Computed values

The (001) facet of Cr2ZrS4 in C2/m, monoclinic (10.8 Å film) was studied in PBEsol+DMFT, where its calculated band-gap energy equals 0.00 eV.
A (100) film of BaAgCuSb2 (about 7 Å thick (on the ordered crystal's own axes)) was studied in GGA-PBEsol, where its calculated band-gap energy equals 0.00 eV.
In the lab, undoped PbSe (Fm-3m) shows a band gap of 0.27 eV (powder, diffuse reflectance). Y at the Pb position in rock-salt PbSe in Fm-3m, cubic (1 in 16) was studied in MS1, where its calculated widest band gap in the vicinity of the Fermi level equals 0.640 eV and its calculated energy separation between the highest filled and lowest empty states equals 0.000 eV.
The (001) facet of BaWN3 in C2/m, monoclinic (12.4 Å film) was studied in mBEEF (remark: doubtful: it includes the strain energy of another functional's geometry), where its specific surface energy equals 1.01 J/m^2.
Within r²SCAN, BaZnIn in C2/m is found to have a density of states within about 0.4 eV of the Fermi energy of 0.652 states/eV per atom.
Within r²SCAN, La4Zn4Si3Ge in Imm2, orthorhombic is found to have a volume per atom of 22.7 A^3/atom.
The (010) surface of MgZn2Te3 in Cc (6.6 Å film) was studied in HSE, where its ionisation energy equals 5.79 eV.
MnCoSb in Fm-3m was studied in r2SCAN+rVV10, where its density of states within about 0.4 eV of the Fermi energy equals 0.404 states/eV per atom, its spin polarization near E_F equals 21.25 % and its maximum site-projected spin moment equals 4.053 μ_B.